{"compound": "K2NaInBr4", "space_group": "P2/m", "system": "Mg substituting for Na, 1 in 4", "method": "HSE06", "calculated max. energy gap near EF [eV]": 3.184, "calculated electronic gap between occupied and empty levels [eV]": 0.022, "total spin magnetic moment of the cell [μ_B]": 1, "largest on-site spin moment [μ_B]": 0.073}
{"compound": "1T-stannic selenide", "system": "Li-for-Sn substitution, 1/9 substitution", "method": "HSE06", "calculated max. energy gap near EF [eV]": 0.682, "calculated electronic gap between occupied and empty levels [eV]": 0.000, "experiment": "undoped SnSe2 (P-3m1): band gap = 1.0 eV"}
{"compound": "Na2TlSbI6", "space_group": "R3", "method": "HSE06", "calculated max. energy gap near EF [eV]": 2.439, "calculated electronic gap between occupied and empty levels [eV]": 2.439}
{"compound": "NiBi2PtO6", "space_group": "R3", "system": "neutral interstitial H atom, supercell of 30 atoms", "method": "r2SCAN", "calculated max. energy gap near EF [eV]": 0.574, "calculated electronic gap between occupied and empty levels [eV]": 0.574}
{"compound": "Bi2Sb4Te9", "space_group": "P3m1", "method": "HSE06+D3(BJ)", "calculated max. energy gap near EF [eV]": 0.324, "calculated electronic gap between occupied and empty levels [eV]": 0.324}
{"compound": "BaN3Cl", "space_group": "P21/m", "system": "P substituting for N (3-fold site), 1 in 18", "method": "HSE06", "calculated max. energy gap near EF [eV]": 3.717, "calculated electronic gap between occupied and empty levels [eV]": 3.717}
{"compound": "delafossite CuGaO2", "space_group": "R-3m", "method": "SG4", "calculated max. energy gap near EF [eV]": 0.900, "calculated electronic gap between occupied and empty levels [eV]": 0.900, "experiment": "band gap = 2.55 eV (powder, optical absorption)"}
{"compound": "KGaCr2O8", "space_group": "C2/m", "method": "PBEsol", "calculated max. energy gap near EF [eV]": 2.313, "calculated electronic gap between occupied and empty levels [eV]": 2.313}